Task: estimate the revPBE result for Ni31Si12 (nickel silicide) (space group P321, No. 150).
Answer: length of lattice vector a 6.710 Å and lattice parameter c 12.376 Å
Experimentally, it has a = 6.671, c = 12.288 Å (hexagonal, X-ray diffraction).

Q: What does SCAN give for the Mg-Cu compound Mg2Cu (space group Fddd, No. 70)?
A: The length of lattice vector a is 5.200 Å, the cell length b is 8.941 Å and the lattice parameter c is 18.048 Å.
Experimentally, it has a = 9.07 Å (oF48, on the paper's own axes).

Q: What does r²SCAN+D4 give for Sr2ZnSn2OS6 (space group P-421m, No. 113)?
A: The length of lattice vector a is 9.660 Å and the lattice parameter c is 6.339 Å.
Experiment gives it a = 9.664, c = 6.33 Å (tetragonal).

Task: estimate the HSE06 hybrid DFT result for CuHg(SeO3)2 (space group P21/c, No. 14).
Answer: length of lattice vector a 7.545 Å, cell length b 10.840 Å, lattice parameter c 7.625 Å and lattice parameter β 95.74 degrees

Task: estimate the B3LYP result for K3B6O10Cl (space group R3m).
Answer: length of lattice vector a 10.127 Å and lattice parameter c 9.067 Å
Experiment gives it a = 10.075, c = 8.864 Å (296 K, diffraction).

Task: estimate the RPBE result for K2AgVS4 (space group Fddd).
Answer: length of lattice vector a 5.923 Å, cell length b 13.749 Å and lattice parameter c 23.688 Å
When K2AgVS4 (Fddd) is measured, a = 5.807, b = 12.939, c = 22.296 Å (diffraction, on the paper's own axes).

Task: estimate the HSE06 hybrid DFT result for rhombohedral lanthanum aluminate (space group R-3c, No. 167).
Answer: length of lattice vector a 5.360 Å and lattice parameter c 13.069 Å
Measurements on it find a = 3.79 Å (rhombohedrally distorted perovskite, pseudo-cubic cell).

Task: estimate the HSEsol result for hemimorphite (Zn4Si2O7(OH)2·H2O).
Answer: length of lattice vector a 8.380 Å, cell length b 10.673 Å and lattice parameter c 5.053 Å
When Zn4Si2O7(OH)2·H2O (Imm2) is measured, a = 8.366, b = 10.714, c = 5.113 Å (70 K, diffraction, on the paper's own axes).

Q: What does HSE06 hybrid DFT give for B2 ScCu (space group Pm-3m, No. 221)?
A: The length of lattice vector a is 3.266 Å.
Experimentally, it has a = 3.257 Å (experimental lattice constant quoted from earlier work).

Q: What does r²SCAN+D3 give for InAlP2 (indium aluminum phosphide) (space group I-42d, No. 122)?
A: The length of lattice vector a is 5.667 Å and the lattice parameter c is 11.277 Å.

Q: What does vdW-DF2 give for nickel oxide (space group Fm-3m, No. 225)?
A: The length of lattice vector a is 4.303 Å.
In experiments on it, a = 4.177 Å (rock salt, 299 K, X-ray diffraction).

Q: What does DFT-LDA give for RbTbSe2 (rubidium terbium selenide) (space group R-3m, No. 166)?
A: The length of lattice vector a is 4.132 Å and the lattice parameter c is 23.206 Å.
In experiments on it, a = 4.22, c = 23.631 Å (153 K, X-ray diffraction).

Q: What does HSEsol give for 211 MAX phase Nb2AlC?
A: The length of lattice vector a is 3.091 Å and the lattice parameter c is 13.755 Å.
Experiment gives it a = 3.107, c = 13.888 Å (X-ray diffraction).

Q: What does RPBE give for Mn3O4 (space group I41/amd)?
A: The length of lattice vector a is 5.799 Å and the lattice parameter c is 9.844 Å.
As measured, it has a = 5.762, c = 9.47 Å (hausmannite).

Q: What does optB86b-vdW give for alpha-diplatinum silicide?
A: The length of lattice vector a is 3.954 Å and the lattice parameter c is 5.985 Å.
In the lab, Pt2Si (I4/mmm) shows a = 3.93, c = 5.92 Å (ZrH2 type).

Q: What does r²SCAN+U give for nickel orthosilicate (space group Fd-3m, No. 227)?
A: The length of lattice vector a is 8.057 Å.
Experimentally, it has a = 8.02 Å (spinel, high-pressure phase).

Q: What does LAK give for hexagonal MnPtGa (space group P63/mmc)?
A: The length of lattice vector a is 4.380 Å and the lattice parameter c is 5.708 Å.
In the lab, it shows a = 4.331, c = 5.574 Å (300 K, neutron powder diffraction).

Task: estimate the rVV10 result for tin selenohypodiphosphate (space group P21/c, No. 14).
Answer: length of lattice vector a 7.044 Å, cell length b 7.664 Å, lattice parameter c 11.994 Å and lattice parameter β 124.57 degrees
As measured, Sn2P2Se6 (P21/c) has a = 6.81, b = 7.679, c = 11.706 Å (diffraction structure determination, on the paper's own axes).

Task: estimate the HSE06+D3 result for TmPt2 (space group Fd-3m).
Answer: length of lattice vector a 7.472 Å
As measured, it has a = 7.556 Å (MgCu2 type (C15)).

Q: What does vdW-DF3-opt2 give for BaMn2P2 (space group I4/mmm)?
A: The length of lattice vector a is 3.769 Å and the lattice parameter c is 12.727 Å.
In experiments on it, a = 4.037, c = 13.061 Å.

Q: What does HSEsol give for Heusler Ni2MnSn (space group Fm-3m)?
A: The length of lattice vector a is 5.989 Å.
When Ni2MnSn (Fm-3m) is measured, a = 6.05 Å (L2_1 Heusler, 300 K, powder XRD).

Task: estimate the BEEF-vdW result for orthopyroxene manganese metagermanate.
Answer: length of lattice vector a 5.560 Å, cell length b 19.632 Å and lattice parameter c 9.456 Å
Experimentally, it has a = 5.437, b = 19.245, c = 9.228 Å (diffraction, on the paper's own axes).

Q: What does MS2 give for galena (lead sulfide)?
A: The length of lattice vector a is 5.938 Å.
In the lab, it shows a = 5.918 Å (150 K, diffraction).

Q: What does r²SCAN0 give for CsBi4Te6 (space group C2/m)?
A: The length of lattice vector a is 52.337 Å, the cell length b is 4.393 Å, the lattice parameter c is 14.713 Å and the lattice parameter β is 100.34 degrees.
As measured, CsBi4Te6 (C2/m) has a = 51.92, b = 4.402, c = 14.512 Å (single crystal, 293 K, single-crystal X-ray diffraction, on the paper's own axes).